Simulation summary

InGa2Al3P6 (indium gallium aluminum phosphide) (P3m1) was studied in PET-OMat-S (machine-learned potential) (remark: without LO-TO splitting), where its maximum zone-center phonon frequency (no LO-TO splitting) equals 450 cm^-1.
CdCo2P2 (cadmium cobalt phosphide) (I4/mmm) ((100) plane strained biaxially by +1.5%) was studied in DFT-PBEsol (remark: without LO-TO splitting), where its maximum zone-center phonon frequency (no LO-TO splitting) equals 457 cm^-1.
VMoGe4 (vanadium molybdenum germanide) (Cmmm) was studied in SevenNet-0 (machine-learned potential) (remark: without LO-TO splitting), where its maximum zone-center phonon frequency (no LO-TO splitting) equals 215 cm^-1.
Within rVV10, Ge2LaNbO6 (R3) (remark: without LO-TO splitting) is found to have a maximum zone-center phonon frequency (no LO-TO splitting) of 687 cm^-1.
MgHg4STe4 (I-4m2) (+1.5% biaxial (001) strain at constant perpendicular cell length) was studied in DFT-PBEsol (remark: without LO-TO splitting), where its maximum zone-center phonon frequency (no LO-TO splitting) equals 255 cm^-1.
Within DFT-r2SCAN, Ba3CaTa2O9 (P-3m1) (remark: without LO-TO splitting) is found to have a maximum zone-center phonon frequency (no LO-TO splitting) of 827 cm^-1.
Within EAM (force field), TaNi intermetallic (P4/nmm) (+1.5% biaxial (001) strain at constant perpendicular cell length) (remark: without LO-TO splitting) is found to have a maximum zone-center phonon frequency (no LO-TO splitting) of 217 cm^-1.
Hf3SnO8 (hafnium tin oxide) (I-42m) was studied in DFT-PBEsol (remark: without LO-TO splitting), where its maximum zone-center phonon frequency (no LO-TO splitting) equals 701 cm^-1.
Within MACE-MPA-0 (machine-learned potential), HgSn4S5 (mercury tin sulfide) (R-3m) (cell parameters taken from PbSn4S5) (remark: without LO-TO splitting) is found to have a maximum zone-center phonon frequency (no LO-TO splitting) of 206 cm^-1.
Within DFT-PBEsol, CaInAlGe2 (calcium indium aluminum germanide) (P3m1) (remark: without LO-TO splitting) is found to have a maximum zone-center phonon frequency (no LO-TO splitting) of 269 cm^-1.
Within MACE-MPA-0 (machine-learned potential), ZrVN (zirconium vanadium nitride) (P3m1) (remark: without LO-TO splitting) is found to have a maximum zone-center phonon frequency (no LO-TO splitting) of 337 cm^-1.
Within DFT-HSE06, SrPb5Se6 (strontium lead selenide) (C2/m) (remark: without LO-TO splitting) is found to have a maximum zone-center phonon frequency (no LO-TO splitting) of 145 cm^-1.
Within PET-OMat-S (machine-learned potential), InAl3Sb4 (indium aluminum antimonide) (Cm) (remark: without LO-TO splitting) is found to have a maximum zone-center phonon frequency (no LO-TO splitting) of 303 cm^-1.
GaAl3BAs5 (R3m) was studied in DFT-r2SCAN (remark: without LO-TO splitting), where its maximum zone-center phonon frequency (no LO-TO splitting) equals 631 cm^-1.
Within PET-MAD-S 1.6 (machine-learned potential), cupric oxide (CuO) (P42/mmc) (-0.8% uniaxial deformation along [100]) (remark: without LO-TO splitting) is found to have a maximum zone-center phonon frequency (no LO-TO splitting) of 544 cm^-1. Experimentally, unstrained CuO (monoclinic tenorite, C2/c) has a highest zone-centre phonon of 633.5 cm⁻¹ (powder, in situ Raman).
Within DFT-PBEsol, L12 Pd3Sn ((110) plane strained biaxially by +2%) (remark: without LO-TO splitting) is found to have a maximum zone-center phonon frequency (no LO-TO splitting) of 207 cm^-1.
Within DFT (LDA), PtCdF6 (platinum cadmium fluoride) (R-3) (remark: without LO-TO splitting) is found to have a maximum zone-center phonon frequency (no LO-TO splitting) of 619 cm^-1.
Sr2PdPt intermetallic (R3m) was studied in HSE12 (remark: without LO-TO splitting), where its maximum zone-center phonon frequency (no LO-TO splitting) equals 175 cm^-1.
Ag7Al intermetallic (Fm-3m) was studied in PET-OMat-S (machine-learned potential) (remark: without LO-TO splitting), where its maximum zone-center phonon frequency (no LO-TO splitting) equals 179 cm^-1.
LaAuSe2 (lanthanum gold selenide) (Pnnm) ((010) plane strained biaxially by -3%) was studied in DFT-r2SCAN (remark: without LO-TO splitting), where its maximum zone-center phonon frequency (no LO-TO splitting) equals 230 cm^-1.
CuPS3 (P42/mnm) was studied in DFT-PBEsol (remark: without LO-TO splitting), where its maximum zone-center phonon frequency (no LO-TO splitting) equals 563 cm^-1.
Cu2PS4 (I-42m) was studied in DFT-r2SCAN (remark: without LO-TO splitting), where its maximum zone-center phonon frequency (no LO-TO splitting) equals 517 cm^-1.
RbCa2Cl5 (Immm) (at 4.5 GPa) was studied in DFT-PBEsol (remark: without LO-TO splitting), where its maximum zone-center phonon frequency (no LO-TO splitting) equals 308 cm^-1.
Rh5Ge3 (rhodium germanide) (Cmmm) (cell parameters taken from Rh5Sn3) was studied in PET-OMat-S (machine-learned potential) (remark: without LO-TO splitting), where its maximum zone-center phonon frequency (no LO-TO splitting) equals 188 cm^-1.
Within HISS, HfAu4 intermetallic (I4/m) (remark: without LO-TO splitting) is found to have a maximum zone-center phonon frequency (no LO-TO splitting) of 142 cm^-1.
Mg2PbSnSe4 (Pmm2) was studied in DFT-r2SCAN (remark: without LO-TO splitting), where its maximum zone-center phonon frequency (no LO-TO splitting) equals 227 cm^-1.
Within MACE-MPA-0 (machine-learned potential), MgYIr2Ga2 (P-3m1) (+2% biaxial strain in the (0001) plane, other dimensions held) (remark: without LO-TO splitting) is found to have a maximum zone-center phonon frequency (no LO-TO splitting) of 252 cm^-1.
Y2CrN (yttrium chromium nitride) (R-3m) ((0001) plane strained biaxially by -1.5%) was studied in DFT-r2SCAN (remark: without LO-TO splitting), where its maximum zone-center phonon frequency (no LO-TO splitting) equals 378 cm^-1.
Within HISS, InGa3As4 (indium gallium arsenide) (Pmm2) ((010) plane strained biaxially by +1%) (remark: without LO-TO splitting) is found to have a maximum zone-center phonon frequency (no LO-TO splitting) of 273 cm^-1.
Within DFT-PBEsol, Cs2PdS2 (cesium palladium sulfide) (Immm) (remark: without LO-TO splitting) is found to have a maximum zone-center phonon frequency (no LO-TO splitting) of 315 cm^-1.
BeCdSi2As4 (I-4) (-1.5% uniaxial deformation along [001]) was studied in DFT-PBEsol (remark: without LO-TO splitting), where its maximum zone-center phonon frequency (no LO-TO splitting) equals 477 cm^-1.
Ga5AlP4Sb2 (Pmm2) (+0.75% biaxial strain in the (001) plane) was studied in DFT-r2SCAN (remark: without LO-TO splitting), where its maximum zone-center phonon frequency (no LO-TO splitting) equals 408 cm^-1.